Simulation summary

FeGeSi [#69] was studied in MACE-MPA-0 (machine-learned potential), where its volume equals 13 Å³ per atom.
Within WC, C15 CaPt₂ [#227] is found to have a volume of 18 Å³ per atom.
Within MACE-MPA-0 (machine-learned potential), Pb₄Sn₃Se₇ (lead tin selenide) [#166] (R3̄m ordering, 43% unlike pairs) is found to have a formation energy of -0.5 eV per atom.
Within GGA-PBEsol, Ta3Nb3Sn2 [R32] (on the lattice of Ta3Nb3Ge2) is found to have a mean distance to the nearest neighbour of 2.629 Å and a mean distance from the Sn site to its 12 nearest neighbours of 2.858 Å.
Within GGA-PBEsol, HfSi2O6 [C2] is found to have an electron effective mass of 0.54 electron masses.
Within GGA-PBE, CoNiSe₂ (cobalt nickel selenide) [#164] (-1% biaxial strain parallel to (0001)) is found to have a volume of 15 Å³ per atom.
MnP-type nickel monosilicide [#62] was studied in DFT-LDA, where its volume equals 12 Å³ per atom. In experiments on NiSi (Pnma), the volume is 12.09 Å³/atom (diffraction).
TiCoNiSi₆ (titanium cobalt nickel silicide) [#156] (at 7.5 GPa) was studied in revPBE, where its density of states within about 0.2 eV of the Fermi level equals 0.247 states/eV per atom.
BaMgF2Br2 [Cm] was studied in r²SCAN, where its density equals 4.243 g/cm³, its mean distance to the nearest neighbour equals 2.318 Å, its lattice constant a equals 19.51 Å, its lattice constant b equals 4.052 Å, its lattice constant c equals 7.262 Å and its β of the conventional cell equals 101.5 °.
Within GGA-PBE, Sc6CdB2Sb [P4/mmm] is found to have a density of states within about 0.2 eV of the Fermi level of 0.735 states/eV per atom.
SrRuO3 [Pnma] (+2.4% biaxial strain in the (100) plane) was studied in r²SCAN, where its longest distance from Ru to its first shell of neighbours equals 2.039 Å and its strain normal to the (100) plane equals -2.487 %.
MnZn₃ intermetallic [#221] was studied in SevenNet-0 (machine-learned potential) (remark: not the ground state), where its volume equals 14 Å³ per atom. When it is measured, the volume is 14.38 Å³/atom (diffraction).